Calculated properties

A neutral vacancy on the S sublattice in Cu2S2Se2SnZn [Fmm2] (32-atom supercell, referenced to the pure elements) was studied in PBE+D3 (remark: doubtful: it includes the strain energy of another functional's geometry), where its defect formation energy equals 2.19 eV.
Sc on the Hf site in AgHf2 [I4/mmm] (5.56% Sc doping) was studied in r²SCAN, where its DOS within ~0.4 eV of EF equals 0.432 states/eV per atom.
Within HSE06@PBE, a (10-11) film of LiNbO3 (about 9 Å thick, with S for the outermost O) is found to have a calculated Eg^dir of 3.947 eV.
Cd5S3Te2 [I-4m2] was studied in PBE, where its volume equals 29.8 Å3/atom.
CHf4N3 [Pm-3m] was studied in r²SCAN (remark: doubtful: it includes the strain energy of another functional's geometry), where its mixing enthalpy with respect to Fm-3m HfC and Fm-3m HfN equals -52.41 meV/atom.
CaMg2Sb2 [P-3m1] was studied in r²SCAN, where its lattice parameter a equals 4.660 Å, its unit-cell parameter c equals 7.567 Å, its density equals 3.876 g/cm3, its average nearest-neighbor distance equals 2.932 Å and its smallest interatomic separation equals 2.846 Å. In experiments on it, a = 4.66, c = 7.58 Å (Al2CaSi2 type, X-ray diffraction) and the density is 3.95 g/cm³ (Al2CaSi2 type, direct density measurement).
A neutral Si vacancy in TiSi [Cmmm] (32-atom cell, Ti-rich) was studied in PBE, where its defect formation energy equals 0.93 eV.
A two-dimensional structure of beta-indium monoselenide [P63/mmc] (number of layers: 1) was studied in HSEsol, where its ionization energy equals 6.59 eV.
The (11-20) surface of LaRu3SiSb [P-6m2] (8.6 Å film) was studied in PET-OMat-S (machine-learned potential), where its specific surface energy equals 1.41 J/m^2.
MnWCoNi [Fmmm] was studied in r²SCAN, where its calculated Eg equals 0.00 eV.
Within PET-MAD-S 1.6 (machine-learned potential), Al2As5In4N [Cm] is found to have a volume of 23.9 Å3/atom.
silver indium telluride [R-3m] was studied in PBEsol, where its lattice parameter a equals 4.196 Å, its unit-cell parameter c equals 20.37 Å, its density equals 7.666 g/cm3, its average nearest-neighbor distance equals 2.933 Å and its smallest interatomic separation equals 2.908 Å. When AgInTe2 (chalcopyrite, I-42d) is measured, the density is 6.08 g/cm³.
Within MACE-MPA-0 (machine-learned potential), a (10-10) slab of C2CrTa [R-3m] (4.4 Å thick film) is found to have a specific surface energy of 2.74 J/m^2.
Within PBEsol, Ti on the Nb site in C2NbTa [P-6m2] (1 out of 8) is found to have a DOS within ~0.4 eV of EF of 0.385 states/eV per atom.
Within HSE06, a two-dimensional structure of BrClN2Zr2 [R3m] (number of layers: 1) (remark: doubtful) is found to have an ionization energy of 7.01 eV.
Within PBEsol, Ga5InPSb5 [Pmm2] is found to have a lattice parameter a of 4.290 Å, a unit-cell parameter b of 4.296 Å and a unit-cell parameter c of 18.21 Å.
Within PBEsol, a neutral S interstitial in zinc-blende ZnS [F-43m] (32-atom cell) is found to have a max. displacement of host atoms of 1.046 Å.
Within PBE, the (11-20) surface of LuAlO3 [R3c] (7.9 Å film) is found to have an ionization energy of 6.20 eV.
Bi on the Se site in HfS5SeZr2 [P3m1] (1 out of 4) was studied in PBE+D3(BJ), where its lattice parameter a equals 3.612 Å, its unit-cell parameter c equals 17.72 Å, its average nearest-neighbor distance at the 3-coordinate dopant site equals 3.111 Å and its volumetric strain based on volume per atom equals 0.498 %.
W on the vanadium site in SbSe4V [P-6m2] (1 out of 4) was studied in LDA, where its DOS within ~0.4 eV of EF equals 0.610 states/eV per atom, its spin polarisation near the Fermi level equals -1.64 %, its net spin magnetization integrated over the cell equals 0.342 μ_B and its maximum local spin moment equals 0.105 μ_B.
A (10-10) slab of h-zirconium ruthenium phosphide (11.1 Å thick film) was studied in r²SCAN, where its workfunction equals 3.50 eV.
Within PBEsol, Mo5W [P2/m] is found to have a smallest interatomic separation of 2.705 Å.
The neutral As self-interstitial in AsSiTa [P4/nmm] (24-atom supercell) was studied in LDA, where its DOS within ~0.4 eV of EF equals 0.328 states/eV per atom.
Within PBE, a (110) slab of zinc blende indium phosphide [F-43m] (4.2 Å thick film) is found to have an ionization energy of 5.34 eV. As measured, it has an ionisation energy of 5.69 eV (zincblende, (110) face, 300 K, photoemission).
Within PET-OMAD-S (machine-learned potential), SbSn2 [P2] is found to have a volume of 27.3 Å3/atom.
Within vdW-DF-cx, a (100) slab of polar orthorhombic zirconia (7.9 Å thick film) (remark: doubtful: it includes the strain energy of another functional's geometry) is found to have a specific surface energy of 1.64 J/m^2. Measurements on ZrO2 (amorphous) find a mean surface energy of 0.7 J/m² (surface enthalpy, derived from calorimetric data).
Within optB88-vdW, a (11-20) slab of BiHfSbSr [R3m] (4.3 Å thick film) (remark: doubtful: it includes the strain energy of another functional's geometry) is found to have a specific surface energy of 0.64 J/m^2.
Within r2SCAN+D3(BJ), K2Se3 [Cmc21] is found to have a volume of 29.8 Å3/atom. Measurements on K2Se3 (Cmc21) find a volume of 30.89 Å³/atom (diffraction).
The (11-20) surface of PtSeTe [P3m1] (7.8 Å film) was studied in PET-MAD-S 1.6 (machine-learned potential), where its specific surface energy equals 0.97 J/m^2.
Within PBE+D3, the (11-20) surface of In2Ga2P3As [R3m] (8.2 Å film) is found to have an ionization energy of 5.24 eV.
Within r²SCAN, a (100) slab of Hf3N6Nb2Ti [C2/m] (20.0 Å thick film) is found to have a workfunction of 2.44 eV.
Li2N8Pt3S [R-3m] was studied in r²SCAN, where its volume equals 10.8 Å3/atom.